According to r²SCAN+rVV10, cubic Cs7LiPb8 [Pa-3] (temperature: 300) has a lattice thermal conductivity along [001] at room temperature obtained by solving the BTE with r2SCAN force constants of 0.12 W/(m·K). At the r²SCAN, at 300 K with vibrations level, monoclinic SrCu4Zn2 [P21/c] shows a mean atomic volume at room temperature (r²SCAN, lattice vibrations included) of 16.05 Å^3/atom. According to r²SCAN+rVV10, trigonal Al2PSe [P-3m1] has a compression modulus of 43 GPa. According to DFT (r2SCAN), the (211) facet of cubic Ru3Ge4As3 [Im-3m] has a γ_surf of 1.10 J m⁻². According to r²SCAN+rVV10, hexagonal InS [P63mc] has a net magnetization of 0.00 μB/atom. At the r²SCAN+rVV10 level, tetragonal CdIn2SnP4 [I-4] shows a net magnetization of 0.00 μB/atom. At the r²SCAN+U level, infinite-layer SrFeO2 [P4/mmm] shows a G-modulus of 68 GPa and a Young's modulus of 170 GPa. According to DFT (r2SCAN), orthorhombic SiC [Pnnm] has an average volume per atom of 10.5 Å^3/atom. As measured, SiC (27-layer polytype, R3m) has a volume of 10.34 Å³/atom (diffraction). According to DFT (r2SCAN), tetragonal RbNbO3 [P4mm] has a net magnetization of 0.00 μB/atom. At the DFT (r2SCAN) level, rhombohedral Tc4Os4CN [R-3m] shows a net magnetization of 0.00 μB/atom. At the r²SCAN+rVV10 level, the (110) surface of (C2H6)(CH4)(HCl)2(PBrF2) [P-1] (remark: perhaps lowered by a distortion) shows a γ_surf of 0.09 J m⁻². At the r²SCAN+rVV10 level, W3MoS8 [P-6m2] shows an average volume per atom of 18.1 Å^3/atom. At the DFT (r2SCAN) level, orthorhombic MgNiZn [Cmcm] shows a net magnetization of 0.00 μB/atom. According to DFT (r2SCAN), MgS2 [Pnnm] has a formation energy per atom of -1.07 eV/atom. At the DFT (r2SCAN) level, hexagonal Ni3Pt [P63/mmc] shows a crystallographic density D_x of 12.89 g/cm3, an energy relative to the most stable decomposition products of 32 meV/atom, an atomisation energy per atom of 4.94 eV/atom and a density of states at the Fermi level of 0.86 per eV per atom. According to DFT (PBEsol), hexagonal TbCuGeH2 [P63/mmc] has a crystallographic density D_x of 8.59 g/cm3 and a density of states at the Fermi level of 0.05 per eV per atom. According to r²SCAN+rVV10, the (110) facet of tetragonal CdHfN2 [I-42d] has an ionization energy of 4.11 eV. According to DFT (r2SCAN), CaO [P63/mmc] has a calculated electronic band gap of 3.63 eV. In experiments on CaO (Fm-3m), the band gap is 6.9 eV (direct, from optical data). At the hybrid DFT (HSE06) level, tetragonal BaPd2O3 [I41/amd] shows a calculated electronic band gap of 2.76 eV. According to perturbation theory (r²SCAN), Sr3LaBi3 [Cc] has an AMSET input high-frequency relative permittivity of 12.4. According to DFT (r2SCAN), RaTiO3 [R3m] has a formation energy per atom of -3.30 eV/atom. At the DFT (r2SCAN) level, orthorhombic SrPbAl4O8 [Pmn21] shows an average volume per atom of 14.0 Å^3/atom. At the DFT (r2SCAN) level, the (102) facet of tetragonal ScSnTe [P4/nmm] shows a vacuum work function of 4.20 eV. According to DFT (r2SCAN), rutile-type CrO2 has a width of the energy window where the principal components of Re ε differ in sign of 0.00 eV, a CIELAB chroma of 10, a lightness L* of 47, a CIELAB red–green component of 0.00, a color coordinate b* of -10 and a minimum principal-axis plasma energy ħω_p,min of 1.93 eV.